Calculated properties

Crystal  Symmetry  System  experiment  Theory  Remark  Result
rhombohedral Be2(NH3)B4N4F4  R3  -  -  hybrid DFT (HSE06)  or more  maximum effective mass of holes over all directions with the HSE06 hybrid functional 50 m_e
monoclinic MgZnCl4  P2/m  -  -  hybrid DFT (HSE06)  -  calculated min. direct gap 6.05 eV
cubic Be4SiP4 (111)  P-43m  -  -  DFT (r2SCAN)  -  γ_surf 0.98 J m-2
ErHg2In  Fm-3m  -  -  DFT (r2SCAN)  -  electrical resistivity due to phonon scattering at 300 K in the direction of highest conductivity, calculated with r²SCAN 28.06 μΩ-cm; r2SCAN electrical resistivity anisotropy ratio (max/min) 1.00; ρ_ph(77 K) from Ziman's formula with r2SCAN 6.61 μΩ-cm; temperature coefficient of the phonon-limited resistivity at 300 K in r2SCAN 0.338 % per K; electron transport lifetime τ_tr at 300 K (Drude model, r2SCAN) 9.7 fs; plasma energy ħω_p (r2SCAN) 4.24 eV
triclinic NiVSi2O7  P1  -  -  r²SCAN+U  -  ρ 3.98 g/cm3
half-Heusler NbCoSb  -  -  -  DFT (r2SCAN)  -  maximum local magnetic moment 0.62 μ_B; saturation magnetic polarisation J_s 0.22 T; unsigned degree of spin polarisation at E_F 92 %; ferromagnetic stabilization energy relative to the lowest competing magnetic order 21 meV per magnetic atom
orthorhombic PbGeO3  Cmc21  -  PbGeO3 (R-3): volume = 17.08 Å³/atom (293 K, diffraction)  DFT (r2SCAN)  -  cell volume per atom 16.3 Å³ per atom
orthorhombic AlWO4  Cmmm  -  AlWO4 (C2/m): density = 7.69 g/cm³ (single crystal)  r²SCAN+U  -  ρ 7.64 g/cm3; ΔE vs. competing phases 13 meV per atom
Zr4O7(O2)  P1  -  -  r²SCAN with independent particles and G0W0's gap  -  Abbe no. 42.8; spread in the absorption edge across light polarizations 0.25 eV; high-frequency dielectric constant ε_∞ in the independent-particle approximation 4.46; theoretical maximum solar cell efficiency for a film 500 nm thick 0.0 %; α at λ = 230 nm 0.00 per μm
rhombohedral La3MgS4  R-3m  -  -  DFT (r2SCAN)  -  net spin moment 0.00 μ_B/atom
orthorhombic GaAl6  Pbcm  -  -  DFT (r2SCAN)  -  width of the hyperbolic energy window 0.00 eV; chroma in the L*a*b* color space 0.0; CIE 1976 lightness (L*) 96; a* 0.00; colour coordinate b* 0.0; minimum ħω_p over polarizations 5.45 eV
LaRh3O6  Cmmm  -  -  DFT (r2SCAN)  -  net spin moment 0.00 μ_B/atom
rhombohedral Sc3ZrTiN5  R3m  -  -  DFT (r2SCAN)  -  ρ 5.16 g/cm3; ΔE vs. competing phases 28 meV per atom; cohesive energy 6.73 eV per atom; density of states at the Fermi energy 0.24 per eV per atom
TaWReBe  F-43m  -  -  DFT (r2SCAN)  -  net spin moment 0.00 μ_B/atom
trigonal InGeS  P-3m1  -  -  TASK  -  calculated difference between the minimum direct gap and the fundamental gap with the TASK functional 0.00 eV
hexagonal WMoN4  P-6m2  temperature: 300, grain: 20, mass of: W, mass: 88.9  -  Boltzmann equation in the hybrid HSE06, with W's mass set to 88.9  -  orientationally averaged κ_ph at T = 300 K from the BTE with HSE06 force constants and an artificial mass for one element 168.68 W m⁻¹ K⁻¹; largest principal value of the HSE06 BTE lattice thermal conductivity tensor at 300 K after mass substitution on one element 169.96 W m⁻¹ K⁻¹; smallest eigenvalue of κ_lat (HSE06, phonon BTE, T = 300 K, one element's mass altered) 168.04 W m⁻¹ K⁻¹; phonon thermal conductivity anisotropy (highest/lowest direction) at 300 K from the Boltzmann equation in HSE06, with mass substitution on one element 1.01; average isotopically pure lattice thermal conductivity at 300 K (BTE, HSE06, atomic mass of one element changed) 216.47 W m⁻¹ K⁻¹; phonon ⟨Γ/ω⟩ at 300 K (HSE06, BTE, modified mass for one element) 0.20 %